DFT results

Compound & Symmetry & Case & Theory & Remark & Result & observed \\
\hline
ordered GeS$_{0.5}$Se$_{0.5}$ & #6 & +1% (001) biaxial strain & r2SCAN & - & calculated min. direct gap 1.359 eV & unstrained GeS0.5Se0.5 (alloy, Pnma): smallest direct gap 1.38 eV (polarised absorption and photoreflectance) \\
ordered Hf$_{0.5}$Ti$_{0.5}$N & #123 & - & r2SCAN+rVV10 & - & calculated VBM–CBM gap 0.00 eV & - \\
Mg$_{2}$PBr & #187 & strained +4.5% in shear between [1$\bar{1}$00] and [11$\bar{2}$0] & PBE & - & conduction-band effective mass 0.29 m0 & - \\
Ti$_{2}$HfCN$_{2}$ & #156 & -1.2% (0001) biaxial strain & RPBE & - & average volume per atom 10.6 Å³/atom & - \\
WO3 & P4/nmm & +2.25% uniaxial strain along [001] & PBEsol & - & average volume per atom 14.1 Å³/atom & unstrained WO3 (P4/nmm): volume 13.83 Å³/atom (diffraction) \\
Mn$_{2}$Pd$_{3}$Ni$_{3}$ & #115 & - & r2SCAN & doubtful: it includes the strain energy of another functional's geometry & E$_{form}$ -0.26 eV atom⁻¹ & - \\
ordered Mg$_{0.375}$Zn$_{0.25}$Cd$_{0.375}$Se & #6 & fixed Mg$_{3}$Zn$_{2}$Cd$_{3}$S$_{8}$ cell & r2SCAN & - & calculated min. direct gap 1.658 eV & - \\
cubic BaF2 & Fm-3m & - & HSE06@PBE & - & calculated VBM–CBM gap 8.67 eV & band gap 10.59 eV (fluorite, low temperature) \\